First-principles data

formula, space group, system, observed, functional, remark, volume [Å³/atom]
Ta₂MoCN₂, No. 38, -, -, PBEsol, -, 11
CaPbZr₂O₆, No. 99, -, -, SevenNet-0 (machine-learned potential), -, 15
NbN, Fm-3m, -, volume = 10.52 Å³/atom (diffraction), PBE, -, 11
CsBiNb₂O₇, No. 123, -, -, PBEsol, -, 15
olivine-type LiNiPO₄, -, -, volume = 9.81 Å³/atom (diffraction), PET-OMat-S (machine-learned potential), not the ground state, 10
In₅GaN₆, No. 157, +2% axial strain in the [1-100] direction, -, LDA, -, 14
InGaSb2, P3m1, at 2 GPa, -, PBE, -, 32
InGaAl2Sb4, Cm, -, -, PET-MAD-S 1.6 (machine-learned potential), -, 31
ScYN₂, No. 156, -, -, SevenNet-0 (machine-learned potential), -, 16
WRuO4, P-421m, +2% biaxial strain in the (001) plane, -, PBEsol, -, 11
W₂MoN₃, No. 156, -, -, PBE, -, 12
BiNbO₄, No. 65, -, BiNbO4 (P-1): volume = 13.55 Å³/atom (diffraction), PBE, -, 14